First-principles data

Sb3O2ClF4 (P-1) / r2SCAN+rVV10 / formation energy per atom -2.0 eV per atom
CoGaMgNi (F-43m, #216) / DFT-r2SCAN / largest atom-resolved magnetic moment 1.30 Bohr magnetons / magnetization 0.00 T / spin polarization ratio at the Fermi energy (absolute value) 0.0 % / energy advantage of parallel spin alignment over the best alternative arrangement -90 meV per magnetic atom
CsKAu2 (Fm-3m) / DFT-r2SCAN / density ρ 6.68 g/cm^3 / energy above the lowest-energy combination of other phases 51 meV/atom / cohesive energy 2.40 eV per atom
Cl5NRb2W (I4/mmm, #139) / r2SCAN+rVV10 / net magnetization 0.0 μ_B/atom
I2Se2V (C2/m, #12) / a test of r2SCAN+rVV10's magnetic order (no splitting calculated) / average altermagnetic splitting ⟨ΔE⟩ from HSE06 0.000 eV
ruthenium ditelluride (Pa-3, #205) / DFT-PBE / formation energy per atom -0.3 eV per atom [measured: formation enthalpy = -121.1 kJ/mol (powder, 298.15 K, Knudsen effusion mass spectrometry at 860-1030 K)]
Ba9Dy4Ga2O18 (P-3c1, #165) / DFT-HSE06 / volume 17 Å³/atom
BaNi2O4 (P6322, #182) / r2SCAN+U / density ρ 4.87 g/cm^3 / energy above the lowest-energy combination of other phases 220 meV/atom
Mn2VO5 (C2/c) / r2SCAN+U / density ρ 4.79 g/cm^3 / DOS at the Fermi level 0.128 per eV per atom
cubic double perovskite Ba2BiLuO6 / DFT-r2SCAN / density ρ 8.07 g/cm^3 / energy above the lowest-energy combination of other phases -95 meV/atom / cohesive energy 5.45 eV per atom
B2BaC4 (Ama2, #40) / DFT-r2SCAN / volume 13 Å³/atom
AgCrF4 (P21/c) / r2SCAN+U / net magnetization 0.0 μ_B/atom